crystal, space group, system, theory, remark, result, experimental value
NbGa3, I4/mmm, +1.5% biaxial strain in the (001) plane, GGA-PBEsol, -, "density of states within about 0.2 eV of the Fermi level 0.163 states/eV per atom; mean Fermi velocity 3.361 10⁵ m/s; Drude plasma energy (mean over directions) 2.223 eV; Drude plasma energy (in the basal plane) 2.183 eV; Drude plasma energy (along c) 2.302 eV; resistivity times mean free path, ρλ (mean over directions) 46.25 10⁻¹⁶ Ω m²", -
VNi2, Immm, on the lattice of VPt2, WC, -, density of states within about 0.2 eV of the Fermi level 1.154 states/eV per atom; mean Fermi velocity 2.710 10⁵ m/s, -
A15 Cr3Si, -, -, LDA, -, density of states within about 0.2 eV of the Fermi level 0.668 states/eV per atom, -
HfTiCN, P3m1, -, revTPSS, -, density of states within about 0.2 eV of the Fermi level 0.394 states/eV per atom; mean Fermi velocity 4.091 10⁵ m/s, -
ordered Hf0.5Zr0.5C, R-3m, -, r²SCAN, -, "density of states within about 0.2 eV of the Fermi level 0.127 states/eV per atom; Drude plasma energy (mean over directions) 3.448 eV; Drude plasma energy (in the basal plane) 3.427 eV; Drude plasma energy (along c) 3.489 eV; resistivity times mean free path, ρλ (mean over directions) 29.61 10⁻¹⁶ Ω m²; resistivity times mean free path, ρλ (in the basal plane) 29.95 10⁻¹⁶ Ω m²", -
CdLaGe, P63mc, -, GGA-PBE, -, density of states within about 0.2 eV of the Fermi level 0.802 states/eV per atom, -
TaNb, P4/nmm, -, GGA-PBE, -, density of states within about 0.2 eV of the Fermi level 1.319 states/eV per atom; mean Fermi velocity 5.227 10⁵ m/s, -
Hf2CN, R-3m, -, r²SCAN, -, density of states within about 0.2 eV of the Fermi level 0.218 states/eV per atom; mean Fermi velocity 9.379 10⁵ m/s, -
SnAuLi2, F-43m, -, r²SCAN, -, density of states within about 0.2 eV of the Fermi level 0.246 states/eV per atom; mean Fermi velocity 10.85 10⁵ m/s, -
B2 RuHf, Pm-3m, -, r²SCAN, -, density of states within about 0.2 eV of the Fermi level 0.190 states/eV per atom; mean Fermi velocity 7.591 10⁵ m/s, -
WGeSi, I4mm, -, rSCAN, -, density of states within about 0.2 eV of the Fermi level 0.106 states/eV per atom, -
AlB2-type TiB2, P6/mmm, at 2.5 GPa, GGA-PBEsol, -, density of states within about 0.2 eV of the Fermi level 0.125 states/eV per atom; shear modulus (Hill average) 276.9 GPa; Young's modulus (Hill average) 622.0 GPa; elastic constant C11 694.6 GPa; elastic constant C12 75.43 GPa; elastic constant C13 116.9 GPa, "TiB2 (P6/mmm) at ambient pressure: shear modulus 230 GPa (300 K), Young's modulus 550 GPa (ceramic, sintered), C11 654.4 GPa (single crystal, 300 K), C12 56.5 GPa (single crystal, 300 K, rectangular parallelepiped resonance), C13 98.4 GPa (single crystal, 300 K, rectangular parallelepiped resonance)"
NbTi2CN2, I4mm, constrained to the Zr2NbCN2 lattice, GGA-PBE, -, density of states within about 0.2 eV of the Fermi level 0.417 states/eV per atom, -
NbWMo2, Fm-3m, -, LAK, -, density of states within about 0.2 eV of the Fermi level 0.457 states/eV per atom; mean Fermi velocity 7.320 10⁵ m/s, -
B2 AlRh, -, "-1.5% [111] uniaxial strain, lateral dimensions fixed", LDA, -, "density of states within about 0.2 eV of the Fermi level 0.243 states/eV per atom; mean Fermi velocity 5.500 10⁵ m/s; Drude plasma energy (mean over directions) 5.009 eV; Drude plasma energy (in the basal plane) 5.012 eV; Drude plasma energy (along c) 5.003 eV; resistivity times mean free path, ρλ (mean over directions) 16.79 10⁻¹⁶ Ω m²", -
Cr, Im-3m, -, RPBE, -, density of states within about 0.2 eV of the Fermi level 0.697 states/eV per atom; mean Fermi velocity 5.766 10⁵ m/s, -
ZnSe, P63/mmc, -, GGA-PBEsol, doubtful, density of states within about 0.2 eV of the Fermi level 0.100 states/eV per atom, -
Ni3Si, Pm-3m, at 1.5 GPa, r²SCAN, doubtful, density of states within about 0.2 eV of the Fermi level 0.465 states/eV per atom, -
Nb, -, at 3 gigapascals, GGA-PBE, -, "density of states within about 0.2 eV of the Fermi level 1.546 states/eV per atom; mean Fermi velocity 5.521 10⁵ m/s; Drude plasma energy (mean over directions) 9.141 eV; resistivity times mean free path, ρλ (mean over directions) 3.942 10⁻¹⁶ Ω m²", "Nb (Im-3m) at ambient pressure: plasma energy 7.21 eV (from infrared Drude fit, optical), product of resistivity and mean free path 3.72 10⁻¹⁶ Ω m² (the material constant of Mayadas et al.)"
YHg, Pm-3m, -, GGA-PBEsol, -, density of states within about 0.2 eV of the Fermi level 1.044 states/eV per atom; mean Fermi velocity 3.591 10⁵ m/s; shear modulus (Hill average) 27.60 GPa; Young's modulus (Hill average) 73.70 GPa; elastic constant C11 96.45 GPa; elastic constant C12 63.57 GPa, -
B2 AuMg, -, -, r²SCAN, -, density of states within about 0.2 eV of the Fermi level 0.258 states/eV per atom; mean Fermi velocity 13.66 10⁵ m/s, -
β-Sn, -, at 3 gigapascals, GGA-PBEsol, -, "density of states within about 0.2 eV of the Fermi level 0.442 states/eV per atom; mean Fermi velocity 13.35 10⁵ m/s; Drude plasma energy (mean over directions) 9.422 eV; Drude plasma energy (in the basal plane) 9.672 eV; Drude plasma energy (along c) 8.899 eV; resistivity times mean free path, ρλ (mean over directions) 8.012 10⁻¹⁶ Ω m²", -
hexagonal WC, P-6m2, biaxially strained by +1% in the (0001) plane, r²SCAN, -, "density of states within about 0.2 eV of the Fermi level 0.138 states/eV per atom; Drude plasma energy (mean over directions) 3.146 eV; Drude plasma energy (in the basal plane) 3.260 eV; Drude plasma energy (along c) 2.904 eV; resistivity times mean free path, ρλ (mean over directions) 27.40 10⁻¹⁶ Ω m²; resistivity times mean free path, ρλ (in the basal plane) 24.95 10⁻¹⁶ Ω m²", -
NaCl-type ZnS, -, -, PW91, doubtful, density of states within about 0.2 eV of the Fermi level 0.085 states/eV per atom, -
B2 AgMg, -, biaxially strained by +3% in the (001) plane, LDA, -, "density of states within about 0.2 eV of the Fermi level 0.285 states/eV per atom; mean Fermi velocity 12.58 10⁵ m/s; Drude plasma energy (mean over directions) 8.487 eV; Drude plasma energy (in the basal plane) 8.498 eV; Drude plasma energy (along c) 8.466 eV; resistivity times mean free path, ρλ (mean over directions) 9.094 10⁻¹⁶ Ω m²", -
Au2Ba, P6/mmm, biaxially strained by +1% in the (10-10) plane, PW91, -, "density of states within about 0.2 eV of the Fermi level 0.324 states/eV per atom; mean Fermi velocity 6.415 10⁵ m/s; Drude plasma energy (mean over directions) 4.262 eV; resistivity times mean free path, ρλ (mean over directions) 23.19 10⁻¹⁶ Ω m²; energy relative to the unstrained cell 1.258 meV/atom; mean in-plane stress, positive in tension 0.703 GPa", -
B1 CdO, -, "+1.5% biaxial strain in (111), no Poisson relaxation", PBE+D3(BJ), doubtful, density of states within about 0.2 eV of the Fermi level 0.048 states/eV per atom, -
MoTiN, I41md, constrained to the WMoN lattice, optB88-vdW, -, density of states within about 0.2 eV of the Fermi level 0.748 states/eV per atom, -
Ag2Sc, I4/mmm, -, LDA, -, density of states within about 0.2 eV of the Fermi level 0.381 states/eV per atom; mean Fermi velocity 5.260 10⁵ m/s, -
Au, Fm-3m, "+2% biaxial strain in the (001) plane, other dimensions held", LDA, -, "density of states within about 0.2 eV of the Fermi level 0.293 states/eV per atom; mean Fermi velocity 13.16 10⁵ m/s; Drude plasma energy (mean over directions) 8.720 eV; Drude plasma energy (in the basal plane) 8.723 eV; Drude plasma energy (along c) 8.715 eV; resistivity times mean free path, ρλ (mean over directions) 8.594 10⁻¹⁶ Ω m²", "unstrained Au (Fm-3m): plasma energy 9 eV (approximate, Drude plasma energy), plasma energy 9.01 eV (unscreened Drude value), plasma energy 9.1 eV (Drude model parameter)"
W7Nb, Im-3m, -, rVV10, -, density of states within about 0.2 eV of the Fermi level 0.440 states/eV per atom, -
α-Ta2C, -, -, GGA-PBE, -, density of states within about 0.2 eV of the Fermi level 0.235 states/eV per atom; mean Fermi velocity 4.496 10⁵ m/s, -